We ran optB86b-vdW on Pb2SnSeTe2 (space group #156) (remark: doubtful: it includes the strain energy of another functional's geometry) and found that its ΔH_f is -0.4 eV atom⁻¹.

When CdZn2SSe2 (space group #119) is calculated with Stillinger-Weber (force field), the V/N is 23 Å³ per atom.

We ran r2SCAN+D4 on the (0 1 0) face of Cd3O2Cl2 (space group #14) (10.1 Å thick layer) (remark: doubtful: it includes the strain energy of another functional's geometry) and found that its E_surf is 0.7 J m-2.

We ran BLYP on gallium on the silicon site (6-fold site) in SrAu3Si2 (space group #2) (1 out of 8) and found that its density of electronic states g(E) within roughly 0.4 eV on either side of the Fermi level is 0.365 states/eV per atom.

We ran HSE12 on the (11-20) face of RuO3 (ruthenium(VI) oxide) (space group #182) (4.7 Å thick layer) (remark: doubtful) and found that its calculated E_g is 0.8 eV.

When a neutral vacant oxygen site (3-fold site) in RbInMo2O8 (rubidium indium molybdate) (space group #164) (36 atoms per supercell) is calculated with r2SCAN meta-GGA, the average outward relaxation of the first-neighbor shell around the defect is -0.422 Å and the largest displacement of a host atom is 0.850 Å.

When CaNb2O6 (space group C2/m) is calculated with DFT (PBEsol), the ΔH_f is -3.0 eV atom⁻¹. Measurements on CaNb2O6 (Pbcn) find a formation enthalpy of -2664 kJ/mol (powder, 298.15 K).

When the (1 0 1) face of SrB2C2 (space group #140) (8.9 Å thick layer) is calculated with r2SCAN meta-GGA, the ionization energy is 3.6 eV.

When a sheet of SrCdAsI (space group R-3m) (2 layers) is calculated with HSE12, the calculated E_g is 1.7 eV.

When a neutral vacant sulfur site (site 2 of 6) in Hg5ZnS6 (space group #156) (36 atoms per supercell) is calculated with r2SCANh+SOC, the calculated width of the largest electronic gap close to E_F is 0.885 eV and the calculated highest occupied to lowest unoccupied eigenvalue gap is 0.885 eV.

When aluminum on the cobalt site (site 3 of 4) in FeCo7 (space group #187) (Al doping level: 14.3%) is calculated with DFT (PBEsol), the density of electronic states g(E) within roughly 0.4 eV on either side of the Fermi level is 1.185 states/eV per atom, the spin polarization around the Fermi energy is -30.22 %, the cell spin magnetic moment is 10.68 μ_B and the highest spin moment of any atom is 2.314 μ_B.

We ran DFT (PBEsol) on selenium on the sulfur site (next to 5 Pb and 1 Sn) in Pb6SnS7 (space group #148) (Se doping level: 14.3%) and found that its calculated highest occupied to lowest unoccupied eigenvalue gap is 0.135 eV.